| crystal | space group | system | measured | method | remark | formation enthalpy [eV/atom] |
|---|---|---|---|---|---|---|
| cubic perovskite KMnF3 | Pm-3m | - | - | B3LYP | - | -3.07 |
| trigonal Pt1 Se2 | P-3m1, #164 | - | - | OFR2 | - | -0.43 |
| MnSO4 | Cmcm | - | formation enthalpy -1064 kJ/mol, or -1.838 eV/atom (298 K) | rVV10 | - | -1.47 |
| tetragonal Ga3 Nb5 | I4/mcm, #140 | - | formation enthalpy -212 kJ/mol, or -0.2747 eV/atom (powder, high-temperature direct synthesis calorimetry) | HSEsol | - | -0.46 |
| monoclinic Cl5 Ta1 | C2/m, #12 | - | formation enthalpy -205.05 kcal/mol, or -1.482 eV/atom (298 K, chlorination calorimetry) | SCAN | - | -1.57 |
| Li2SiO3 | Cmc21 | - | formation enthalpy -1649 kJ/mol (298 K, Kubaschewski's thermochemical tables) | MS2 | - | -2.59 |
| OsSe2 | Pa-3 | - | formation enthalpy -28.7 kcal/mol (298 K) | revPBE+D3 | - | -0.27 |
| Pd2Si | P-62m | - | formation enthalpy -240.2 kJ/mol, or -0.8297 eV/atom | rVV10 | - | -0.58 |
| defect chalcopyrite ZnGa2S4 | I-4, #82 | - | - | r2SCANh | - | -0.93 |
| monoclinic Eu1 Ge1 K1 S4 | P21, #4 | - | - | r2SCAN | - | -1.31 |
| eta-TiNi3 | P63/mmc | on the r2SCAN structure | formation enthalpy -140 kJ/mol (D024) | RPA | from hcp Ti | -0.43 |
| α-BeCl2 | - | - | formation enthalpy -494 kJ/mol (SiS2 type) | SCAN | - | -1.67 |
| La5Ge3 | P63/mcm | - | - | HSEsol | - | -0.81 |
| B1 AgF | - | - | formation enthalpy -48.5 kcal/mol, or -1.05 eV/atom (NaCl type, 298 K) | vdW-DF-cx | - | -0.89 |
| L12 FePd3 | Pm-3m | - | formation enthalpy -63.99 kJ/mol, or -0.1658 eV/atom (high-temperature direct synthesis calorimetry) | revPBE+D3 | - | -0.08 |
| L12 TiRh3 | - | - | - | vdW-DF2 | - | -0.61 |
| tetragonal Ba1 Cu1 F1 Te1 | P4/nmm, #129 | - | - | r2SCAN+D3 | - | -2.15 |
| trigonal Br9 Rb3 Sb2 | P-3m1, #164 | - | - | r2SCANh | - | -1.30 |
| AlB2-type YB2 | - | - | - | HSE06 | - | -0.61 |
| FeB-type TiSi | - | - | formation enthalpy -164.6 kJ/mol (298 K) | r2SCAN | - | -0.80 |
| cubic Ga1 Hf1 Ni2 | Fm-3m, #225 | - | - | BEEF-vdW, with its ensemble's spread | - | -0.54 |
| inverse spinel CuFe2O4 | Imma, #74 | - | CuFe2O4 (tetragonal, I41/amd): formation enthalpy -969 kJ/mol, or -1.435 eV/atom (298 K) | LDA | - | -1.24 |
| C15 GdAl2 | - | - | - | LAK | - | -0.54 |
| monoclinic Ba2 Cu3 Na1 S5 | C2/m, #12 | - | - | PBE0 | - | -1.20 |
| Sm2Ti2O5S2 | I4/mmm | - | - | revPBE | - | -2.76 |
| Ce3Al | P63/mmc | - | formation enthalpy -110 kJ/mol (give or take 0.02, at 300 K, by direct isoperibol calorimetry) | HSE06 | - | -0.30 |
| chalcopyrite AgInS2 | - | - | - | r2SCAN | - | -0.58 |
| smithsonite (ZnCO3) | R-3c, #167 | - | formation enthalpy -810.7 kJ/mol (298 K) | LDA | - | -1.72 |
| Heusler Ni2ZrAl | - | - | - | OFR2 | - | -0.61 |
| hexagonal Ba1 O9 Si3 Ti1 | P-6c2, #188 | - | - | vdW-DF3-opt2 | - | -3.11 |
| monoclinic In4 P6 S18 | P21/c, #14 | - | - | r2SCAN | - | -0.49 |
| orthorhombic Br1 Cs1 I2 Pb1 | Pnma, #62 | - | - | SCAN | - | -1.22 |